Simulation summary

HSE predicts that bismuth oxide (010) (Pbcn) (t_film = 7.8 Å) has a calculated energy gap of 3.65 eV. In the lab, bulk Bi2O3 (α) shows a band gap of 2.85 eV (indirect).
Stillinger-Weber (force field) gives wurtzite mercury selenide an elastic stiffness coefficient c44 of 17.02 GPa, a Poisson's ratio (Voigt–Reuss–Hill average) of 0.337, a polycrystalline longitudinal sound velocity of 3.050 km/s, a transverse sound velocity vt of the polycrystalline aggregate of 1.511 km/s and an elastic Debye temperature θD of 166.0 K. Experiment gives HgSe (F-43m) a Poisson's ratio of 0.361 (isotropic average of measured elastic constants) and a Debye temperature of 151 K (from elastic constants, 10 MHz pulse-echo elastic constants).
GGA-PBEsol predicts that AgCu9 (Cmmm) has a density of states within about 0.4 eV of the Fermi energy of 0.284 states/eV per atom.
AM05 predicts that a neutral Sn vacancy (VSn) in HfSnS2 (R-3m) (36-atom supercell, referenced to the pure elements) (remark: doubtful: it includes the strain energy of another functional's geometry) has a formation energy of 0.14 eV.
HSEsol predicts that a thin (001)-oriented layer of LaSn (thickness ~13 Å, Sr replacing the outermost La atoms) has a vacuum work function of 3.21 eV.
HISS gives a Zn-for-Al substitution (ZnAl) in Pt2CuAl (P4/mmm) (1 out of 8) a density of states within about 0.4 eV of the Fermi energy of 0.173 states/eV per atom.
HSE gives Sn6CuAg5 (R-3) (remark: doubtful: the cell and its end members may not have kept one structure) an alloy formation enthalpy from the P63/mmc parent compounds SnCu and SnAg of 4.949 meV/atom.
MS0 predicts that a neutral Au vacancy (VAu) in Ca2AuAg (Fm-3m) (32-atom supercell, referenced to the pure elements) (remark: doubtful: it includes the strain energy of another functional's geometry) has a formation energy of 1.74 eV.
r²SCAN predicts that a Ge-for-C substitution (GeC) in B6C (R-3m) (1 out of 8) has a density of states within about 0.4 eV of the Fermi energy of 0.113 states/eV per atom.
r2SCAN+rVV10 predicts that Pb2CdTe3 (001) (Immm) (t_film = 13.2 Å) has an electron affinity of 3.92 eV.
GGA-PBEsol gives a neutral Ir-on-U antisite in U2IrC2 (I4/mmm) (25-atom cell) an average outward displacement of the defect's nearest neighbors of -0.099 Å and a maximum host-atom displacement Δr_max of 0.213 Å.
GGA-PBEsol predicts that neutral W on the Mo site (WMo) in TaWMo2 (P4/mmm) (32-atom supercell) has a density of states within about 0.4 eV of the Fermi energy of 0.469 states/eV per atom.